Calculated properties

Formula, Symmetry, Case, expt., Functional, Remark, Top optical phonon [cm⁻¹]
TiN, F-43m, -, -, SevenNet-0 (machine-learned potential), without LO-TO splitting, 415
Al2CS, R3m, ε_biax = -1% in the (0001) plane, -, GGA-PBE, without LO-TO splitting, 720
GaVCGe, R3m, -, -, PET-OMAD-S (machine-learned potential), without LO-TO splitting, 603
RuNbN2, P4/mmm, 6 GPa, -, GGA-PBE, without LO-TO splitting, 479
Fe2CoPt5, P4/mmm, -, -, PET-OMat-S (machine-learned potential), without LO-TO splitting, 206
MgAgAs-type LuAuSn, -, 2 GPa, -, r²SCAN, without LO-TO splitting, 148
GeBiInSe4, I-4m2, -, -, PET-MAD-S 1.6 (machine-learned potential), without LO-TO splitting, 198
Mg2Pb2Se3Te, P3m1, -, -, PET-MAD-S 1.6 (machine-learned potential), without LO-TO splitting, 287
WS2, -, sheet, -, PET-OMat-S (machine-learned potential), without LO-TO splitting, 425
MgScAgTl, F-43m, -, -, GGA-PBEsol, without LO-TO splitting, 244
KF, Fm-3m, -, highest zone-centre phonon = 185.8 cm⁻¹, PBE+D3(BJ), without LO-TO splitting, 183
rock-salt SrO, Fm-3m, at 5 GPa, SrO (Fm-3m) at ambient pressure: highest zone-centre phonon = 224 cm⁻¹, rigid-ion Morse (force field), without LO-TO splitting, 338
zincblende HgSe, -, "under biaxial strain of +2.4% in the (111) plane, other dimensions fixed", "unstrained HgSe (F-43m): highest zone-centre phonon = 133 cm⁻¹ (90 K, Raman scattering)", LDA, without LO-TO splitting, 125
Sn2GeSiO8, I-4, -, -, MACE-MPA-0 (machine-learned potential), without LO-TO splitting, 822
Sc2AlSb3, P-6m2, -, -, PET-OMat-S (machine-learned potential), without LO-TO splitting, 251
VHf2NbO8, I-4, -, -, GGA-PBEsol, without LO-TO splitting, 755
zincblende AlN, -, ε_biax = +2.25% in the (111) plane, "AlN (F-43m): highest zone-centre phonon = 646 cm⁻¹ (film, infrared spectroscopic ellipsometry)", GGA-PBEsol, without LO-TO splitting, 634
TaW4GeSi9, I4mm, -, -, PET-OMAD-S (machine-learned potential), without LO-TO splitting, 424
GaSbSe3, -, sheet, -, SevenNet-l3i5 (machine-learned potential), without LO-TO splitting, 225
Pt6CuAl, P4/mmm, -, -, MACE-MPA-0 (machine-learned potential), without LO-TO splitting, 207
1T-HfS2, -, -, "highest zone-centre phonon = 336 cm⁻¹ (single crystal, Raman scattering)", PET-OMAD-S+D3(BJ) (machine-learned potential), without LO-TO splitting, 337
Hf2GeSiO8, I-4, -, -, MACE-MPA-0 (machine-learned potential), without LO-TO splitting, 805
InTe, -, "sheet, with the lattice vectors of InSe", -, PET-MAD-S 1.6 (machine-learned potential), without LO-TO splitting, 228
B20 CoSi, P2_13, -, "highest zone-centre phonon = 420 cm⁻¹ (single crystal, infrared reflectivity)", GGA-PBE, without LO-TO splitting, 424